r2SCAN run on intermetallic Ni2PdIn3 in Cmmm finished: distance from Pd to its farthest first-shell neighbor = 2.751 Å
PBEsol run on Li2MgMn3O8 (lithium magnesium manganese oxide) in R-3m, -2.4% biaxial strain in the (0001) plane, other dimensions held finished: magnetic moment per atom = 0.6 μ_B/atom [measured: Li2MgMn3O8 (P4332): net moment 0.643 μB/atom (roughly, at 1.8 K, by magnetisation measurements, on a polycrystal)]
r2SCAN+D3(BJ) run on WMo3S6Se2 in Cm finished: volume per atom = 19 Å3/atom
PBEsol run on AgGaBr4 (silver gallium bromide), sheet finished: electron affinity (EA) = 4.8 eV
HSE03 run on In2GaP2Sb in P3m1 finished: calculated min. direct gap = 0.587 eV
PBEsol run on rock-salt YN in Fm-3m finished: volume per atom = 14 Å3/atom [measured: volume 14.65 Å³/atom (diffraction)]
SevenNet-l3i5 (machine-learned potential) run on Cu2NBr in P-4m2 (remark: without LO-TO splitting) finished: top zone-centre optical mode = 526 cm^-1
PBE+D3 run on CsPbBr2I in P4/mmm, +0.8% biaxial strain in the (100) plane finished: total energy per atom referenced to zero strain = 0.920 meV atom⁻¹, average in-plane stress (σ_xx + σ_yy)/2 (tensile > 0) = 0.396 GPa
PET-MAD-S 1.6 (machine-learned potential) run on HfSnGeSi3N8 in Pm, at 1.5 GPa finished: volume per atom = 12 Å3/atom
PET-MAD-S 1.6+D3(BJ) (machine-learned potential) run on Ag4I3Cl in Pm-3m finished: bulk modulus B_0 = 41 GPa
r2SCAN run on K2OsCl5Br in I4mm finished: N(E) within ~0.2 eV of E_F = 0.479 states/eV per atom, spin polarization ratio near the Fermi energy = -100 %, largest single-site spin moment (m_max) = 1.547 μB
r2SCAN run on WMoCu5Ir in Amm2 finished: crystallographic density D_x = 12.53 g/cm3, mean nearest-neighbour distance = 2.542 Å, cell parameter a = 4.268 Å, lattice parameter b = 5.325 Å, c-axis length = 9.211 Å, mean Cu-site bond distance (CN = 12) = 2.643 Å